First-principles data

| compound | symmetry | case | method | remark | result | experimental value |
|---|---|---|---|---|---|---|
| C8H6Se2 | #14 | - | PBEsol+D3(BJ) | - | calculated minimum direct band gap 2.570 eV | - |
| B2 TiAu | #221 | at 2.5 GPa | LDA | doubtful | volume per atom 16.0 A^3/atom | TiAu (Pm-3m) at ambient pressure: volume = 17.23 Å³/atom (diffraction) |
| FeNi2B | #62 | +1.5% biaxial strain in the (001) plane | PBEsol+DMFT | - | largest local d moment surviving at long times in the paramagnet 1.831 μ_B; maximum equal-time d-shell moment 2.345 μ_B | - |
| YCuAlGa | #36 | - | HSE06 | without LO-TO splitting | highest optical phonon frequency at Γ 318 cm⁻¹ | - |